[PBE] rhombohedral indium copper oxide InCu₃O₂(0001) surface [R3̄m], film 13.1 angstroms in thickness: VBM depth below vacuum = 4.34 eV
[HSE06@PBE] trigonal gallium indium nitride GaInN₂ [P3m1]: computed energy band gap = 1.34 eV; vs expt.: In0.5Ga0.5N (alloy, wurtzite, P63mc): band gap = 1.75 eV (film, 295 K, optical absorption)
[PBEsol] chalcopyrite CdSnAs2 [I-42d], (110) surface, 4.3 Å film: γ_surf = 0.47 J/m2
[PBE] beta-W: mean atomic volume = 16.4 Å^3/atom; vs expt.: volume = 16.42 Å³/atom (diffraction)
[AM05] wurtzite AlSb [P63mc] (remark: doubtful: it includes the strain energy of another functional's geometry): heat of formation = -0.10 eV per atom; vs expt.: AlSb (cubic, F-43m): formation enthalpy = -50.2 kJ/mol (298 K)
[r2SCAN] rhombohedral Al₂CdO₃S [R3̄m]: harmonic mean of the directional hole effective masses = 1.028 mₑ, mixing energy relative to CdAl₂O₄ and CdAl₂S₄ in the Fd3̄m structure = 182.8 meV atom⁻¹
[rev-vdW-DF2] orthorhombic Ti₂CuAl intermetallic [Pmmm], (110) surface plane, film 6.9 angstroms in thickness: work function φ = 4.39 eV
[r2SCAN+D3(BJ)] orthorhombic GeO₈SiSn₂ [Imm2], Sb dopant on a Sn site (site 1 of 2), 1 out of 8: energy of substitution = 2.46 eV
[PBEsol] monoclinic Al₂As₃Ga₃P₂ [Cm], neutral missing As atom (next to 4 Ga), supercell of 30 atoms: computed E_LUMO − E_HOMO = 0.000 eV
[PW91] orthorhombic GeHfO₈Sn₂ [Immm]: effective mass of electrons = 0.22 mₑ
[r2SCAN+rVV10] rhombohedral Be₃STe₃Zn [R3m] (remark: doubtful): effective mass of electrons = 0.32 mₑ
[PBEsol] tetragonal Mg₄SSe₂Te [I4̄2m]: B_0 = 47 GPa
[r2SCAN] tetragonal Ti₂Cu intermetallic [I4/mmm]: near-Fermi-level density of states (DOS, window half-width ≈ 0.4 eV) = 0.652 states/eV per atom
[AM05] orthorhombic titanium vanadium oxide TiVO₄(010) surface [Cmmm], film 13.0 angstroms in thickness (remark: doubtful: it includes the strain energy of another functional's geometry): γ_surf = 0.39 J/m2
[r2SCAN] C [R-3], (10-11) surface, 10.2 Å film, hydrogen-capped: nucleus-to-nucleus film thickness excluding hydrogen atoms = 9.422 Å, d_min (non-H atoms only) = 1.455 Å
[PBE] palladium telluride PdTe, film, in (112̄0) orientation,, around 10 angstroms thick, outermost palladium swapped out for calcium: work function φ = 3.91 eV